DFT-PBE gives the (11-20) face of Ge₂TeSe [No. 160] (4.0 Å thick film) a theoretical smallest direct gap of 0.689 eV.

rSCAN gives Al₂PAs [No. 31] a theoretical smallest direct gap of 1.713 eV.

HSE06@PBE gives a 2D form of SnF₄ (stannic fluoride) [No. 139] (3L) a theoretical smallest direct gap of 6.047 eV.

HSE06@PBE predicts that the (100) surface of θ-Al2O3 [C2/m] (5.8 Å film) has a theoretical smallest direct gap of 6.017 eV. Experimentally, bulk Al2O3 (α (sapphire), R-3c) has a band gap of 8.8 eV.

PBE+rVV10L gives the (100) face of tetragonal hafnium(IV) oxide (7.2 Å thick film) a theoretical smallest direct gap of 3.729 eV. Experiment gives bulk HfO2 (monoclinic, P21/c) a smallest direct gap of 5.61 eV (powder, 300 K, diffuse reflectance).

HSE06@PBE predicts that the (100) face of HfSnO₄ [No. 65] (13.6 Å thick film) has a theoretical smallest direct gap of 3.289 eV.

DFT (LDA) predicts that the (11-20) surface of AgInTe2 [R3m] (4.7 Å film) has a theoretical smallest direct gap of 1.432 eV. Measurements on bulk AgInTe2 (I-42d) find a smallest direct gap of 1.12 eV (300 K, absorption).

HSE06@PBE predicts that Cd2SeTe [R3m] has a theoretical smallest direct gap of 0.880 eV.